First-principles data

r²SCAN0 run on trigonal Cs3Sb2Cl9 [P321] finished: average volume per atom = 33.8 Å³/atom [experimental value: volume = 33.68 Å³/atom (diffraction)]
PBE+D3 run on CsCl-type AlFe finished: average volume per atom = 11.5 Å³/atom [experimental value: volume = 12.32 Å³/atom (diffraction)]
r²SCAN0 run on cubic GaVCo2 [Fm-3m] finished: average volume per atom = 12.5 Å³/atom [experimental value: volume = 12.08 Å³/atom (diffraction)]
AM05 run on tetragonal Pb3O4 [P42/mbc] finished: average volume per atom = 19.0 Å³/atom [experimental value: volume = 18.20 Å³/atom (293 K, diffraction)]
GGA-PBE run on calcite CaCO3 [R-3c] finished: average volume per atom = 12.7 Å³/atom [experimental value: volume = 12.25 Å³/atom (diffraction)]
PBE0 run on argutite (GeO2) finished: average volume per atom = 9.3 Å³/atom [experimental value: volume = 9.23 Å³/atom (diffraction)]
r²SCAN+rVV10 run on α-Sm finished: average volume per atom = 33.6 Å³/atom [experimental value: volume = 33.12 Å³/atom (diffraction)]
BEEF-vdW run on chalcopyrite ZnSiP2 [I-42d] finished: average volume per atom = 19.4 Å³/atom
optB86b-vdW run on NaCl-type ThN finished: average volume per atom = 17.1 Å³/atom [experimental value: volume = 17.07 Å³/atom (diffraction)]
r2SCAN meta-GGA run on alpha-Zr [P63/mmc] finished: average volume per atom = 23.5 Å³/atom [experimental value: volume = 23.28 Å³/atom (diffraction)]
r²SCAN0 run on CsCl-type AgY finished: average volume per atom = 24.0 Å³/atom [experimental value: volume = 23.70 Å³/atom (diffraction)]
DFT-LDA run on monoclinic Sn2K2S5 [C2/c] finished: average volume per atom = 24.8 Å³/atom